Computed values

| crystal | space group | theory | remark | result | measured |
|---|---|---|---|---|---|
| vacancy-ordered double perovskite cesium hexaiodotellurate(IV) | - | PBE0 | - | heat of formation -0.90 eV per atom | - |
| LaAuSb₂ | P4/nmm | PBE0 | - | cell volume per atom 26.1 Å³/atom | volume = 25.66 Å³/atom (diffraction) |
| NaBrO₃ (sodium bromate) | P2₁3 | vdW-DF2 | - | shear modulus of a randomly oriented polycrystal 18.5 GPa; aggregate Young's modulus 46.5 GPa; isotropic Poisson's ratio 0.256; elastic stiffness c11 60.0 GPa; elastic stiffness c12 17.6 GPa; elastic stiffness c13 17.6 GPa | shear modulus = 16.69 GPa (cubic, single crystal, 300 K, Hill average of single-crystal constants, adiabatic, ultrasonic pulse), Poisson's ratio = 0.265 (cubic, single crystal, 298 K, Hill average of single-crystal constants, adiabatic, ultrasonic pulse), C11 = 54.5 GPa (cubic, single crystal, 298 K), C12 = 17 GPa (single crystal, 298 K, ultrasonic) |
| Na3WO4Cl | P4/nmm | revPBE+D3 | D3 may have made this false | heat of formation -2.10 eV per atom | - |
| rock-salt tin monotelluride | Fm-3m | PBE0 | - | cell volume per atom 32.3 Å³/atom | volume = 31.55 Å³/atom (diffraction) |
| Cd₄As₂I₃ | Pa-3 | AM05 | - | unit cell dimension a 13.062 Å | a = 12.993 Å (diffraction) |
| AlOCl (aluminum oxide chloride) | Pmmn | r2SCAN0 | - | heat of formation -2.69 eV per atom | formation enthalpy = -794.8 kJ/mol (powder, 298 K, solution calorimetry) |
| spinel LiTi2O4 | Fd-3m | vdW-DF-cx | - | spin contribution to the Ti magnetic moment 0.00 Bohr magnetons | - |